Calculated properties

trigonal SrRuAlO6 in P312, no. 149 by GGA-PBEsol -> bulk modulus 101 GPa
tetragonal magnesium tin nitride in I-42d, no. 122 by GGA-PBEsol -> bulk modulus 129 GPa
monoclinic CoRh3Ni4Cu6 in Pm, no. 6 by PET-OMat-S (machine-learned potential) -> bulk modulus 168 GPa
HfNb4MoN6 in R3 by PET-OMat-S (machine-learned potential) -> bulk modulus 318 GPa
trigonal BaSr2Bi2 in P-3m1, no. 164 by GGA-PBEsol -> bulk modulus 26 GPa
monoclinic In2Ga4TeS3Se2 in Cm, no. 8 by PET-OMat-S+D3(BJ) (machine-learned potential) -> bulk modulus 23 GPa
orthorhombic Ge2SnSiO8 in Imm2, no. 44 by rigid-ion Morse (force field) -> bulk modulus 263 GPa
monoclinic Y3Sc2AlIn2N8 in P2/m, no. 10 by MACE-MPA-0 (machine-learned potential) -> bulk modulus 169 GPa
tetragonal CuAgMnSiS4 in I-4, no. 82 by HSE06 -> bulk modulus 68 GPa
SrW2O6 in C2/m by PET-MAD-S 1.6 (machine-learned potential) -> bulk modulus 112 GPa
rhombohedral potassium niobium oxide in R-3, no. 148 by SevenNet-0 (machine-learned potential) -> bulk modulus 65 GPa; vs measured: KNbO3 (Amm2): bulk modulus 142 GPa (high-pressure X-ray diffraction)
HfTa2AlC2 in P63/mmc by MACE-MPA-0 (machine-learned potential) -> bulk modulus 228 GPa
monoclinic Cd4MgS3TeSe in Cm, no. 8 by SevenNet-0 (machine-learned potential) -> bulk modulus 45 GPa
tetragonal Sn6Ge2TeSe7 in I4/mmm, no. 139 by PET-OMAD-S (machine-learned potential) -> bulk modulus 55 GPa
orthorhombic Ca2Hf3ZrIr4 in C222, no. 21 by SevenNet-0 (machine-learned potential) -> bulk modulus 117 GPa
tetragonal K2HgSnTe4 in I-42m, no. 121 by r²SCAN -> bulk modulus 18 GPa